{"formula": "GaAlPAs", "sg": "R3m, no. 160", "xc": "r²SCAN", "cell parameter a [Å]": 3.937, "c lattice constant [Å]": 19.29, "volumetric mass density [g/cm³]": 3.899, "⟨dNN⟩ [Å]": 2.389}
{"formula": "chalcopyrite ZnSnAs2", "xc": "PBE+D3", "cell volume per atom [Å³/atom]": 25.4, "experiment": "volume 25.04 Å³/atom (diffraction)"}
{"formula": "Sn2ZrTiO6", "sg": "Pmm2, no. 25", "xc": "MACE-MPA-0+D3(BJ) (machine-learned potential)", "remark": "without LO-TO splitting", "maximum zone-center phonon frequency (no LO-TO splitting) [cm^-1]": 754}
{"formula": "Ce2SnS5", "sg": "Pbam, no. 55", "xc": "PBE", "remark": "doubtful", "DOS near EF (about ±0.4 eV) [states/eV per atom]": 1.125, "degree of spin polarisation around EF [%]": 72.35}